DFT-LDA predicts that CsRbMgFeH6 in P3m1 has an aggregate shear-wave velocity VS of 2.018 km/s and a ΘD (elastic) of 274.0 K.

AM05 gives a neutral Cl vacancy (V_Cl) in Li3ClI2 in Imm2 (pure-element reservoirs, 30-atom supercell) (remark: doubtful: it includes the strain energy of another functional's geometry) a formation energy E_f of 4.5 eV.

r2SCAN meta-GGA predicts that the Ti5TaCo4(110) surface in P4/mmm (8.3-Å-thick slab) (remark: doubtful) has a DOS near EF (about ±0.2 eV) of 0.663 states/eV per atom, a spin polarisation in the vicinity of the Fermi level of 16.11 % and a largest atomic spin magnetic moment of 1.357 μ_B.

r²SCAN+SOC predicts that a neutral In vacancy (V_In) in InAl5P2As4 in P3m1 (48 atoms per supercell) (remark: doubtful: the moment doesn't fit the electron count, so bands are partly filled on this k-mesh) has a cell spin magnetic moment of 1.238 μ_B, a largest atomic spin magnetic moment of 0.331 μ_B and a magnitude of the largest atomic orbital magnetic moment of 0.001 μ_B.

HSEsol predicts that the CuGa2AsSe2(010) surface in Cmc21 (3.4-Å-thick slab) has an E_vac − E_CBM of 3.4 eV.

DFT (PBEsol) predicts that ordered Mg0.5Cd1.5TaPd9 in I4mm has an average volume per atom of 15 Å3/atom.

DFT (PBEsol) gives MnNiS2O8 in P-3m1 a largest atomic spin magnetic moment of 4.461 μ_B.

r²SCAN-L gives Mo substituting for W (next to 8 V and 6 W) in TaV2W3 in P4/mmm (1 in 12) a DOS near EF (about ±0.4 eV) of 0.854 states/eV per atom.

HSE06 hybrid DFT gives ordered Mg0.5Zn0.5S in Cm an E_f of -1.2 eV/atom.

PBEsol+DMFT gives the (100) surface of NiTa2O6 in P42/mnm (7.1 Å film) a largest persistent d-electron local moment in the paramagnet of 1.881 μ_B and a largest instantaneous d-electron local moment of 1.916 μ_B.

HSE12s gives a 2D sheet of SbSeCl in P21/m (3-layer stack) an ionization potential (IP) of 6.5 eV.

r²SCAN+SOC gives the Sc2AgGa(110) surface in P4/mmm (9.3-Å-thick slab) a surface energy of 1.3 J m-2.

N12 predicts that the (100) surface of Cr5Al in Cmmm (8.2 Å film) (remark: doubtful: it includes the strain energy of another functional's geometry) has a surface energy of 3.0 J m-2.

CAM-B3LYP gives a vanadium dopant on a Si site in chalcopyrite zinc silicon diarsenide (1 in every 8 substituted) (remark: doubtful) a calculated maximum bandgap in the neighbourhood of the Fermi energy of 3.470 eV. In the lab, undoped ZnSiAs2 (I-42d) shows a band gap of 1.7 eV.

r2SCAN meta-GGA gives MgTiCuIn in P4mm an E_f of -0.1 eV/atom.

r2SCAN meta-GGA gives an In dopant on a Sb site (In_Sb) (8-fold site) in UAuSb2 in P4/nmm (1 in every 16 substituted) a DOS near EF (about ±0.4 eV) of 0.681 states/eV per atom, a spin polarisation in the vicinity of the Fermi level of 12.74 %, a cell spin magnetic moment of 0.856 μ_B and a largest atomic spin magnetic moment of 2.516 μ_B.

HSE06 hybrid DFT predicts that the (100) surface of MgInAl in P4/nmm (10.8 Å film) has a calculated electronic band gap of 0.0 eV.

r2SCAN meta-GGA gives the MgSc3Zn(110) surface in Cmcm (9.1-Å-thick slab) a mean distance to the closest neighbouring atom of 2.901 Å, a vertical distance between the film's topmost and bottommost nuclei of 7.945 Å and a minimum distance between any two atoms of 2.744 Å.

WC gives a Zn dopant on an Al site (Zn_Al) in B2 nickel monoaluminide in Pm-3m (12.5% Zn doping) a DOS near EF (about ±0.4 eV) of 0.478 states/eV per atom.

HSE06 hybrid DFT predicts that the MoNiCu(11-20) surface in P-6m2 (4.1-Å-thick slab) has a calculated electronic band gap of 0.0 eV.

HSE06 hybrid DFT gives MnPd2Pt2Zn3 in Pmmm an average volume per atom of 15 Å3/atom.

MS-PBEl predicts that a neutral Ta-on-W antisite (6-fold site) in TaW2MoAs6 in Cm (30-atom cell, from the pure elements) (remark: doubtful: it includes the strain energy of another functional's geometry) has a formation energy E_f of -0.6 eV.

HSE06 hybrid DFT gives In3Ga4Sb7 in I-4m2 a calculated maximum bandgap in the neighbourhood of the Fermi energy of 0.412 eV and a calculated occupied-unoccupied gap of 0.412 eV.

HSE06 hybrid DFT predicts that Hf substituting for Ni in BaNiO3 in P63mc (1 in 6) has a calculated maximum bandgap in the neighbourhood of the Fermi energy of 3.323 eV and a calculated occupied-unoccupied gap of 3.323 eV.